Calculated properties

Compound & Symmetry & Case & measured & Theory & Atomic volume [Å3/atom] \\
\hline
Ta4NbTiC3 & P3m1 & - & - & DFT-PBEsol & 13.5 \\
Y6Zn4GaSn intermetallic & C2/m & - & - & DFT-r2SCAN & 23.3 \\
NbNi5 intermetallic & Cmmm & - & - & MACE-MPA-0 (machine-learned potential) & 12.0 \\
B3As2Sb & P3m1 & -0.75% biaxial strain in the (10-10) plane & - & DFT-PBEsol & 14.8 \\
InN & F-43m & - & InN (P63mc): volume 15.39 Å³/atom (diffraction) & DFT-r2SCAN & 15.7 \\
Cl4 La4 S1 Se3 & Pm & - & - & DFT-PBEsol & 23.9 \\
CoNi2 intermetallic & I4/mmm & -1% biaxial strain parallel to (001) & - & EAM (force field) & 11.7 \\
lanthanum cobalt silicide LaCo2Si & R-3m & - & - & HISS & 16.6 \\
strontium yttrium ruthenium silicide SrYRu2Si2 & P4mm & - & - & r2SCAN+SOC & 21.5 \\
yttrium lutetium nitride Y5LuN6 & C2/m & - & - & DFT-r2SCAN & 14.4 \\
Ga2Al2P3Sb & P3m1 & - & - & r2SCAN+SOC & 22.4 \\
OsGa3 intermetallic & P42/mnm & - & - & PET-OMAD-S (machine-learned potential) & 17.7 \\
As4 Rh4 S1 Se3 & R3 & - & - & PET-OMAD-S+D3(BJ) (machine-learned potential) & 16.5 \\
rhombohedral BaTiO3 & R3m & +2.4% biaxial strain in the (0001) plane & unstrained BaTiO3 (R3m): volume 12.83 Å³/atom (diffraction) & PBEsol+U & 13.2 \\
Al3 As1 In4 N6 & R3m & - & - & DFT-HSE06 & 14.8 \\
magnesium cadmium palladium silicide MgCdPd3Si & R3m & - & - & mBEEF & 15.9 \\